First-principles data

r2SCAN+D4 predicts that Lu<sub>2</sub>SbO<sub>3</sub>Br<sub>3</sub> (C2/m) has an enthalpy of formation of -2.48 eV per atom.
r2SCAN gives LiNi2Si2 (Pbcm) a theoretical density of 4.99 g/cc, an E<sub>compound</sub> − E<sub>competing</sub> phases of -22 meV per atom, a cohesive energy of 4.51 eV per atom and a density of states at the Fermi energy of 0.30 per eV per atom.
r2SCAN+U+rVV10 predicts that Mn(HCO<sub>3</sub>)<sub>2</sub> (C2/c) has a V/N of 8.9 Å3/atom.
PBEsol gives Sc<sub>3</sub>Ni<sub>4</sub>Si<sub>4</sub> (Immm) a theoretical density of 5.25 g/cc and a density of states at the Fermi energy of 0.49 per eV per atom.
r2SCAN gives SrYCuCoO<sub>5</sub> (P4mm) a magnetic moment per atom of 0.00 μB/atom.
r2SCAN predicts that Ni<sub>4</sub>GaSi (Pmn2<sub>1</sub>) has a theoretical density of 8.36 g/cc, an E<sub>compound</sub> − E<sub>competing</sub> phases of -2 meV per atom, a cohesive energy of 4.79 eV per atom and a density of states at the Fermi energy of 0.32 per eV per atom.
r2SCAN gives CsCaFeTe<sub>3</sub> (Cmcm) a calculated lowest direct bandgap of 1.11 eV.
r2SCAN gives Cs<sub>2</sub>SrThO<sub>4</sub> (P2/m) a theoretical density of 6.42 g/cc, an E<sub>compound</sub> − E<sub>competing</sub> phases of -9 meV per atom and a cohesive energy of 5.33 eV per atom.
r2SCAN+U gives RbMnF4 (P4/mmm) a magnetic moment per atom of 0.00 μB/atom.
r2SCAN+rVV10 predicts that BaHF<sub>3</sub> (P2<sub>1</sub>/m) has an enthalpy of formation of -3.28 eV per atom.
r2SCAN predicts that Ac<sub>2</sub>Ti<sub>3</sub>O<sub>9</sub> (Cmmm) has an enthalpy of formation of -3.55 eV per atom.
r2SCAN gives AgAlCl<sub>4</sub> (I-4) an electronic contribution to the dielectric constant from r2SCAN of 2.79.
r2SCAN gives Ba<sub>2</sub>NF (R-3m) a V/N of 22.9 Å3/atom.
PBE gives AgPdF6 (P-1) a theoretical density of 4.66 g/cc, an E<sub>compound</sub> − E<sub>competing</sub> phases of -58 meV per atom and a cohesive energy of 2.88 eV per atom.
HSE06 gives BaCaSn (Pnma) a calculated lowest direct bandgap of 0.69 eV.
r2SCAN gives HfMnNi<sub>2</sub>Be<sub>2</sub> (Cmmm) an enthalpy of formation of -0.33 eV per atom.
HSEsol gives KNa<sub>2</sub>Be<sub>3</sub>Sb<sub>3</sub> (P-6m2) a calculated band gap of 1.36 eV.
PBE predicts that Nb3Ga2 (P4/mbm) has a V/N of 17.0 Å3/atom. As measured, it has a volume of 16.77 Å³/atom (diffraction).
r2SCAN predicts that Sr<sub>2</sub>MnP<sub>2</sub> (Cmc2<sub>1</sub>) has a largest site-resolved magnetic moment of 4.04 μB, a magnetization of 0.00 T and an E(lowest non-FM order) − E(FM) of -99 meV per magnetic atom.
G0W0@r2SCAN predicts that AgCoP2Se6 (C2/c) has a smallest direct quasiparticle gap from G0W0 on top of r2SCAN of 1.59 eV and a direct QP gap minus fundamental QP gap (G_0W_0 from r2SCAN) of 0.05 eV.
r2SCAN predicts that Rh<sub>3</sub>TlPbTe<sub>2</sub> (R-3m) has a magnetic moment per atom of 0.00 μB/atom.
r2SCAN predicts that RbCdInF<sub>6</sub> (Ima2) has a theoretical density of 3.96 g/cc and a cohesive energy of 3.80 eV per atom.
r2SCAN+rVV10 gives Ho<sub>2</sub>SeS<sub>2</sub> (C2) a V/N of 25.7 Å3/atom.
optB86b-vdW gives HgIBr (Cmc2<sub>1</sub>) an E<sub>latt</sub> of 96.2 kJ mol⁻¹.
derived from G0W0@HSE06 predicts that Rb<sub>2</sub>K<sub>2</sub>O(O<sub>2</sub>) (Pmmm) has a G0W0 correction to the HSE06 band gap of 1.25 eV.
r2SCAN+U gives rosiaite-type MnSb<sub>2</sub>O<sub>6</sub> an enthalpy of formation of -1.76 eV per atom.
r2SCAN+rVV10 predicts that KAgCu<sub>2</sub>Cl<sub>4</sub> (I222) has a magnetic moment per atom of 0.00 μB/atom.
r2SCAN gives Ba<sub>2</sub>Ga<sub>3</sub>Si (P-6m2) a magnetic moment per atom of 0.00 μB/atom.
r2SCAN gives Pt<sub>7</sub>Sb (Fm-3m) a magnetic moment per atom of 0.00 μB/atom.
HSE06 predicts that SiBr4 (P21/c) has a calculated lowest direct bandgap of 5.46 eV.
r2SCAN gives La<sub>2</sub>IrPt (P-3m1) a theoretical density of 10.67 g/cc, an E<sub>compound</sub> − E<sub>competing</sub> phases of -8 meV per atom, a cohesive energy of 6.21 eV per atom and a density of states at the Fermi energy of 0.63 per eV per atom.
r2SCAN predicts that NaSrCo<sub>2</sub>F<sub>7</sub> (Imma) has a theoretical density of 4.11 g/cc, an E<sub>compound</sub> − E<sub>competing</sub> phases of 18 meV per atom and a cohesive energy of 4.59 eV per atom.